{"compound": "CoSn", "space_group": "#62", "method": "r2SCAN", "calculated minimum vertical gap between the valence and conduction bands [eV]": 0.41, "calculated electronic band gap E_g with SOC included [eV]": 0.39, "lab value": "CoSn (P6/mmm): band gap = 0 eV (metallic, no gap)"}
{"compound": "Y₂Pt₃In₅", "space_group": "#36", "method": "r2SCAN", "Y 4d electron count per atom (filled states)": 2.0, "mean energy of the filled yttrium 4d states measured from the Fermi level [eV]": -2.54, "Pt 5d electron count per atom (filled states)": 9.0, "mean energy of the filled platinum 5d states measured from the Fermi level [eV]": -3.43, "In 5s electron count per atom (filled states)": 1.1, "mean energy of the filled indium 5s states measured from the Fermi level [eV]": -5.98}
{"compound": "Bi₂TeO₅", "space_group": "#14", "method": "r2SCAN", "electric field gradient V_zz at Te [×10²¹ V/m²]": -41.0, "quadrupole asymmetry parameter for tellurium": 0.16}
{"compound": "CaYPdGa", "space_group": "#216", "method": "r2SCAN", "bare Drude plasma energy [eV]": 5.63, "lowest bulk plasmon energy [eV]": 11.68, "α_s (opaque sample) [%]": 41, "luminous transmittance of a 10 nm thick film [%]": 50, "avg. Im ε_inter for λ from 800 to 2500 nm": 8.6}
{"compound": "CaAu₂InGa", "space_group": "#129", "method": "r2SCAN", "product of resistivity and electron mean free path along the least favourable axis [×10⁻¹⁶ Ω m²]": 49.7}
{"compound": "LaMn₂Ir₃", "space_group": "#191", "method": "r2SCAN", "magnitude of m_s(Mn) with SOC [Bohr magnetons]": 3.47, "total spin moment (SOC included) [μB per formula unit]": 6.92}
{"compound": "La₅Si₃O", "space_group": "#193", "method": "r2SCAN", "interband ε_2 at 0.5 eV": 20, "interband ε_2 at 0.75 eV": 23, "interband ε_2 at 1 eV": 21, "interband ε_2 at 1.25 eV": 21, "interband ε_2 at 1.5 eV": 15, "interband ε_2 at 2 eV": 13}
{"compound": "Fe₂NiSi", "space_group": "#139", "method": "r2SCAN", "iron 3d density of states at the Fermi energy per eV per iron atom": 0.36, "nickel 3d density of states at the Fermi energy per eV per nickel atom": 0.25, "silicon 3p density of states at the Fermi energy per eV per silicon atom": 0.19}
{"compound": "Sc₂MgIn", "space_group": "#63", "method": "r2SCAN", "product of resistivity and electron mean free path along the least favourable axis [×10⁻¹⁶ Ω m²]": 33.7}
{"compound": "LaNi₂ZnAl₄", "space_group": "#71", "method": "r2SCAN", "nearest-neighbour Ni–Zn distance [Å]": 2.32, "nearest-neighbour Ni–Al distance [Å]": 2.40, "nearest-neighbour La–Ni distance [Å]": 3.20}
{"compound": "Ni₂PdSe₄", "space_group": "#2", "method": "r2SCAN", "11 component of the elastic stiffness tensor in Voigt notation [GPa]": 140, "12 component of the elastic stiffness tensor in Voigt notation [GPa]": 69.0, "13 component of the elastic stiffness tensor in Voigt notation [GPa]": 63.8, "22 component of the elastic stiffness tensor in Voigt notation [GPa]": 135, "23 component of the elastic stiffness tensor in Voigt notation [GPa]": 60.7, "33 component of the elastic stiffness tensor in Voigt notation [GPa]": 96.0}
{"compound": "antiperovskite Nd₃SnN", "space_group": "#221", "method": "r2SCAN+rVV10", "B_0 [GPa]": 88}
{"compound": "Co2WGa", "space_group": "P4/mmm", "method": "r2SCAN", "small-sphere absorption in water over the 400–700 nm range [μm²/μm³]": 11, "small-sphere absorption in water over the 700–1350 nm range [μm²/μm³]": 4.7}
{"compound": "Cu₂CdSnTeSe₃", "space_group": "#8", "method": "r2SCAN+rVV10", "Pugh's ductility index (B/G)": 2.87, "speed of longitudinal sound waves [km s⁻¹]": 3.86, "transverse speed of sound [km s⁻¹]": 1.89, "Debye sound velocity v_D [km s⁻¹]": 2.12, "Debye temp. [K]": 214, "minimum lattice thermal conductivity [W/(m K)]": 0.49}
{"compound": "ordered FrI₀.₇₅Cl₀.₂₅", "space_group": "#65", "method": "r2SCAN shifted to the HSE06 gap + SOC", "E_onset (direct absorption, α = 1/μm) [eV]": 4.31, "calculated offset of the absorption onset above the band gap [eV]": 0.08, "E_onset (direct absorption, α = 10/μm) [eV]": 5.24, "direct-transition absorption coefficient α(589 nm) [per μm]": 0.00, "ideal solar cell efficiency η (thickness L = 0.5 μm, direct absorption) [%]": 0.0}
{"compound": "TcCl₃", "space_group": "#12", "method": "r2SCAN+rVV10 shifted to the HSE06 gap", "n(0)": 2.58, "high-frequency dielectric constant": 6.67, "refractive index at 589 nm": 3.49, "Δn (long-wavelength limit)": 0.938, "birefringence value (Δn) at λ = 589 nm": 2.178, "E_onset (direct absorption, α = 1/μm) [eV]": 1.82}
{"compound": "TaVRu", "space_group": "#129", "method": "r2SCAN", "bare Drude plasma energy [eV]": 4.28, "lowest bare plasma energy over all polarisations [eV]": 3.16, "lowest bulk plasmon energy [eV]": 10.70, "α_s (opaque sample) [%]": 39, "luminous transmittance of a 10 nm thick film [%]": 12, "width of the hyperbolic frequency range [eV]": 0.00}
{"compound": "LaNiPt₃B", "space_group": "#191", "method": "r2SCAN", "electronic density of states N(E_F) with SO coupling [per eV per atom]": 0.39, "cohesive energy with SOC [eV per atom]": 5.75}
{"compound": "Rb₃K₂InCl₆", "space_group": "#12", "method": "HSE06", "calculated bandgap [eV]": 4.25}
{"compound": "CuAs₂", "space_group": "#14", "method": "r2SCAN", "convex hull distance ΔE_hull [meV atom⁻¹]": 4, "cohesive energy of the solid [eV per atom]": 3.22, "density [g/cc]": 6.08, "lab value": "density = 5.97 g/cm³ (paxite, calculated from X-ray cell)"}
{"compound": "K₃Na₃NiF₈", "space_group": "#166", "method": "r2SCAN+U", "average Bader charge of K [e]": 0.87, "average Bader charge of Na [e]": 0.90, "average Bader charge of Ni [e]": 1.46, "average Bader charge of F [e]": -0.85}
{"compound": "Li3ScNp2Se6", "space_group": "C2/m", "method": "r2SCAN", "atomic volume [Å^3/atom]": 23.4}
{"compound": "Cu₂AlSe₂S", "space_group": "#9", "method": "r2SCAN", "copper 3d density of states at the Fermi energy per eV per copper atom": 0.71, "aluminum 3p density of states at the Fermi energy per eV per aluminum atom": 0.050, "selenium 4p density of states at the Fermi energy per eV per selenium atom": 0.61, "sulfur 3p density of states at the Fermi energy per eV per sulfur atom": 0.57}
{"compound": "Cr₂NiPt₆", "space_group": "#69", "method": "r2SCAN", "nearest-neighbour Cr–Pt distance [Å]": 2.64, "nearest-neighbour Ni–Pt distance [Å]": 2.64}